Simulation summary

cubic NbC, at 7.5 GPa / PET-OMAD-S (machine-learned potential) / shear modulus (Hill average) 148.3 GPa / Young's modulus (Hill average) 382.9 GPa / elastic constant C11 617.0 GPa / elastic constant C12 149.5 GPa / elastic constant C44 108.4 GPa / Poisson's ratio (Hill average) 0.291; vs lab value: NbC (B1, Fm-3m) at ambient pressure: shear modulus 188 GPa (300 K); NbC (Fm-3m) at ambient pressure: Young's modulus 488 GPa (room-temperature experiment of Brown et al. 1966); NbC (fcc, Fm-3m) at ambient pressure: Poisson's ratio 0.21; NbC (rock salt, Fm-3m) at ambient pressure: C11 620 GPa (single crystal), C12 200 GPa (single crystal), C44 150 GPa (single crystal)